DFT results

crystal, symmetry, system, method, remark, result, observed
V₂W, I4/mmm, -, r2SCAN, without LO-TO splitting, highest Γ-point phonon frequency 281 cm^-1, -
2H-tantalum disulfide, -, "uniaxial strain ∥ [112̄0]: +3%, transverse dimensions constant", BEEF-vdW, without LO-TO splitting, highest Γ-point phonon frequency 382 cm^-1, "unstrained TaS2 (2H, P63/mmc): highest zone-centre phonon = 400 cm⁻¹ (Raman spectroscopy)"
NaHf₂N₃, P3̄m1, -, r2SCAN, -, volume per atom 12.6 A^3/atom, -
mercurous iodide (HgI), I4/mmm, -, PET-OMAD-S+D3(BJ) (machine-learned potential), -, volume per atom 33.5 A^3/atom, "volume = 34.92 Å³/atom (150 K, diffraction)"
InGaAl₂Sb₂As₂, Cm, -, r2SCAN, -, volume per atom 27.3 A^3/atom, -
MoCo2B2, I4/mmm, -, GAM, -, E_f -0.34 eV/atom, -
InGaAlP₂As, Cm, -, PBEsol, -, bulk elastic modulus 74 GPa, -
Ba₂SrRuO₆, I4/m, (001) in-plane biaxial strain of -1.5%, r2SCAN, not the ground state, out-of-plane strain normal to (001) 1.153 %, -
W₄MoC₅, Amm2, -, PET-OMAD-S (machine-learned potential), -, volume per atom 10.3 A^3/atom, -
Mg2SnGeAs4, I-4, -, MACE-MPA-0 (machine-learned potential), -, E_f -0.29 eV/atom, -
CaCrO4, I41/amd, at 2.5 GPa, PET-OMAD-S (machine-learned potential), -, volume per atom 13.1 A^3/atom, CaCrO4 (I41/amd) at ambient pressure: volume = 13.89 Å³/atom (diffraction)
LaAu3Cu2, P6/mmm, -, PBEsol, doubtful, phonon contribution to the basal-plane electrical resistivity at 300 K 37.20 micro-ohm cm; electron-phonon mass enhancement parameter λ 0.511, -
AgAl₇, Fmmm, -, r2SCAN+SOC, -, volume per atom 16.2 A^3/atom, -
In₅B₂Sb₇, I4̄m2, -, PBEsol, -, volume per atom 29.2 A^3/atom, -
BaMgIn₃, I4̄m2, -, HSE06, -, calculated band gap 0.00 eV, -
BaZrAs₂O₈, C2/m, in the BaTiAs₂O₈ lattice, G0W0+BSE, -, binding energy Eb of the lowest-energy direct exciton 1.187 eV; optical gap (lowest bright exciton) 6.115 eV; n(589 nm) with excitonic effects 1.773, -
SiN₂, Pa3̄, [111] axis strained uniaxially by -1%, HSE06+BSE, -, binding energy Eb of the lowest-energy direct exciton 0.337 eV; n(589 nm) with excitonic effects 2.316, -
Ge₇C, Cm, -, PBEsol, -, E_f 0.27 eV/atom, -
PdAu₄Sn, C2/m, -, PBEsol+DMFT, -, calculated band gap 0.00 eV, -
In₃Ga₃As₂Sb₄, Pmm2, -, PBEsol, without LO-TO splitting, highest Γ-point phonon frequency 223 cm^-1, -
Cd₅SSeTe₃, R3m, -, r2SCAN+D3(BJ)-ATM, -, volume per atom 31.4 A^3/atom, -
Al₅P₂As₃, Imm2, -, r2SCAN, -, density 3.195 g cm⁻³; mean distance to the closest neighbouring atom 2.401 Å; lattice parameter a 3.959 Å; b-axis length 19.79 Å; cell parameter along the c axis 5.594 Å; avg. NN distance at the Al site (4 neighbors) 2.424 Å, -
ScMo₅, C2/m, (001) in-plane biaxial strain of -1.5%, PBEsol, without LO-TO splitting, highest Γ-point phonon frequency 305 cm^-1, -
Sr2CdBr6, P-31m, at 1.5 GPa, PET-OMat-S+D3(BJ) (machine-learned potential), without LO-TO splitting, highest Γ-point phonon frequency 164 cm^-1, -